tetragonal Ga₄NP₂As (space group P4̄m2) by hybrid DFT (HSE06) → theoretical largest gap near E_F 1.026 eV, theoretical energy of the lowest unoccupied state relative to the highest occupied state 1.026 eV
monoclinic MnCd₂SbO₆ (space group C2/m), In on the Cd site, 1 out of 8 by DD-RSH-CAM (remark: not the ground state) → theoretical largest gap near E_F 1.895 eV, net spin magnetisation per cell 17 μ_B
SbGaS2Te (space group Cc) by hybrid DFT (HSE06) → theoretical largest gap near E_F 1.673 eV, theoretical energy of the lowest unoccupied state relative to the highest occupied state 1.673 eV
trigonal NbTaMgBa₃O₉ (space group P3m1), neutral Ba-site vacancy (site 2 of 3), 30 atoms/cell by hybrid DFT (HSE06) → theoretical largest gap near E_F 3.114 eV, theoretical energy of the lowest unoccupied state relative to the highest occupied state 0.000 eV, net spin magnetisation per cell 2 μ_B, maximum site-projected spin moment 0.452 μ_B
rhombohedral Cu₃KRb₂As₂ (space group R3̄m), neutral Rb interstitial, 32 atoms/cell by hybrid DFT (HSE06) → theoretical largest gap near E_F 1.954 eV, theoretical energy of the lowest unoccupied state relative to the highest occupied state 0.000 eV
orthorhombic AgRb₂Br₃ (space group Pnma), neutral Ag-site vacancy, 48 atoms/cell by hybrid DFT (HSE06) (remark: doubtful: the run may have ended in a false, metastable or unconverged electronic or spin state) → theoretical largest gap near E_F 3.975 eV, theoretical energy of the lowest unoccupied state relative to the highest occupied state 0.000 eV, net spin magnetisation per cell 0.275 μ_B, maximum site-projected spin moment 0.102 μ_B
gamma-gallium(II) selenide, Zr on the Ga site (site 1 of 2), 1 out of 14 by rVV10 → theoretical largest gap near E_F 0.443 eV, theoretical energy of the lowest unoccupied state relative to the highest occupied state 0.000 eV [measured: undoped GaSe (R3m): band gap 2.1 eV (Photoluminescence)]
Cu2B2S3Se (space group C2), P substituting for S (site 2 of 2), 1 in 12 by revPBE0 → theoretical largest gap near E_F 1.548 eV, theoretical energy of the lowest unoccupied state relative to the highest occupied state 1.505 eV, net spin magnetisation per cell 1 μ_B, maximum site-projected spin moment 0.196 μ_B
PtAcI, Br on the I site in a sheet, with 25% bromine by hybrid DFT (HSE06) → theoretical largest gap near E_F 0.965 eV, theoretical energy of the lowest unoccupied state relative to the highest occupied state 0.965 eV
orthorhombic Cd₂SeTe (space group Pmm2), neutral Cd-site vacancy (site 5 of 6), 24 atoms/cell by hybrid DFT (HSE06) (remark: doubtful: the run may have ended in a false, metastable or unconverged electronic or spin state) → theoretical largest gap near E_F 1.252 eV, theoretical energy of the lowest unoccupied state relative to the highest occupied state 0.000 eV, net spin magnetisation per cell 0.000 μ_B, maximum site-projected spin moment 0.001 μ_B
hexagonal HfSiC₂ (space group P6₃mc), Sb on the Si site (site 2 of 2), 1 out of 12 by DFT (r2SCAN) → theoretical largest gap near E_F 0.573 eV, theoretical energy of the lowest unoccupied state relative to the highest occupied state 0.069 eV
monoclinic Zn₂Hg₃Se₅ (space group Cm), neutral Zn-site vacancy (site 1 of 2), 30 atoms/cell by TM → theoretical largest gap near E_F 0.229 eV, theoretical energy of the lowest unoccupied state relative to the highest occupied state 0.000 eV
rhombohedral Zn₃Cd₄S₄Se₃ (space group R3m), N on the S site (site 3 of 4), 1 out of 12 by DFT (r2SCAN) → theoretical largest gap near E_F 1.333 eV, theoretical energy of the lowest unoccupied state relative to the highest occupied state 0.000 eV
SnF3 (space group Fm-3m), Pb substituting for Sn (site 2 of 2), 1 in 8 by HISS → theoretical largest gap near E_F 5.026 eV, theoretical energy of the lowest unoccupied state relative to the highest occupied state 5.026 eV
monoclinic HfSrP₂O₈ (space group C2/m), Ge on the P site, 1 out of 6 by PBEsol0 → theoretical largest gap near E_F 4.302 eV, theoretical energy of the lowest unoccupied state relative to the highest occupied state 3.114 eV, net spin magnetisation per cell 1 μ_B, maximum site-projected spin moment 0.800 μ_B
rhombohedral GaInSSe (space group R3m) by HSE06+D3(BJ) → theoretical largest gap near E_F 1.450 eV, theoretical energy of the lowest unoccupied state relative to the highest occupied state 1.450 eV
CdHg2ZnS4 (space group I-42m), Ga substituting for Zn, 1 in 4 by r²SCAN+SOC → theoretical largest gap near E_F 0.693 eV, theoretical energy of the lowest unoccupied state relative to the highest occupied state 0.000 eV
orthorhombic SiGeO₄ (space group Cmmm) by hybrid DFT (HSE06) → theoretical largest gap near E_F 4.954 eV, theoretical energy of the lowest unoccupied state relative to the highest occupied state 4.954 eV
wolframite-type zinc tungsten oxide, Se on the O site (2-fold site), 1 out of 16 by hybrid DFT (HSE06) (remark: doubtful: it relaxed to a cell whose proportions differ from the given one's by over 8%) → theoretical largest gap near E_F 3.627 eV, theoretical energy of the lowest unoccupied state relative to the highest occupied state 3.627 eV
triclinic AlIn₅P₄Sb₂ (space group P1) by PBE0 → theoretical largest gap near E_F 1.141 eV, theoretical energy of the lowest unoccupied state relative to the highest occupied state 1.141 eV
triclinic MnSb₂S₄ (space group P1̄) by rVV10 (remark: not the ground state) → theoretical largest gap near E_F 0.399 eV, theoretical energy of the lowest unoccupied state relative to the highest occupied state 0.399 eV [measured: MnSb2S4 (phase not stated): band gap 1.0 eV (600 to 750 K, thermal gap, electrical conductivity)]
tetragonal MoCu₂Se₄ (space group I4̄2m), neutral Cu-site vacancy, 35 atoms/cell by hybrid DFT (HSE06) → theoretical largest gap near E_F 1.452 eV, theoretical energy of the lowest unoccupied state relative to the highest occupied state 0.000 eV
MgCu2SiSe4 (space group Pmn21), B substituting for Si, 1 in 4 by rMS-RPBEl → theoretical largest gap near E_F 1.435 eV, theoretical energy of the lowest unoccupied state relative to the highest occupied state 0.000 eV
scheelite-type zirconium orthogermanate, Mn on the Ge site, 1 out of 4 by vdW-DF-cx → theoretical largest gap near E_F 1.059 eV, theoretical energy of the lowest unoccupied state relative to the highest occupied state 1.059 eV
orthorhombic Al₄GaP₂As₃ (space group Imm2), neutral P-site vacancy (next to 4 Al), 30 atoms/cell by DD-r²SCANH (remark: doubtful: the moment doesn't fit the electron count, so bands are partly filled on this k-mesh) → theoretical largest gap near E_F 0.905 eV, theoretical energy of the lowest unoccupied state relative to the highest occupied state 0.000 eV, net spin magnetisation per cell 0.504 μ_B, maximum site-projected spin moment 0.031 μ_B
rhombohedral Cd₂Mg₂Se₃Te (space group R3m), As on the Te site, 1 out of 4 by hybrid DFT (HSE06) (remark: doubtful: a missing or small moment may come from starting with too little spin, or none) → theoretical largest gap near E_F 1.157 eV, net spin magnetisation per cell 0.000 μ_B, maximum site-projected spin moment 0.000 μ_B
ZrSn4S2Se8 (space group P3m1) by r²SCAN+D3(BJ) → theoretical largest gap near E_F 0.868 eV, theoretical energy of the lowest unoccupied state relative to the highest occupied state 0.868 eV
tetradymite-type Sb₂SeTe₂ (space group R3̄m) by TPSSh → theoretical largest gap near E_F 0.292 eV, theoretical energy of the lowest unoccupied state relative to the highest occupied state 0.292 eV [measured: band gap 0.34 eV (296 K, optical transmission)]
monoclinic HgCd₅S₃Se₃ (space group Cm) by CAM-B3LYP → theoretical largest gap near E_F 4.171 eV, theoretical energy of the lowest unoccupied state relative to the highest occupied state 4.171 eV
rhombohedral Fe₃LaB₄O₁₂ (space group R32), S on the O site (site 3 of 3), with 4.17% sulfur by HISS (remark: not the ground state) → theoretical largest gap near E_F 3.500 eV, theoretical energy of the lowest unoccupied state relative to the highest occupied state 3.500 eV, net spin magnetisation per cell 30 μ_B, maximum site-projected spin moment 4.267 μ_B
ZrCuSiAs-type LaZnAsO (space group P4/nmm), Cu substituting for Zn, 1 in 8 by DFT (PBEsol) → theoretical largest gap near E_F 0.487 eV, theoretical energy of the lowest unoccupied state relative to the highest occupied state 0.000 eV [measured: undoped LaZnAsO (tetragonal ZrCuSiAs-type, P4/nmm): band gap 1.5 eV (quoted from earlier work)]
monoclinic AlIn₄PSb₄ (space group Cm), Cd on the In site (site 2 of 4), 1 out of 12 by hybrid DFT (HSE06) → theoretical largest gap near E_F 0.679 eV, theoretical energy of the lowest unoccupied state relative to the highest occupied state 0.000 eV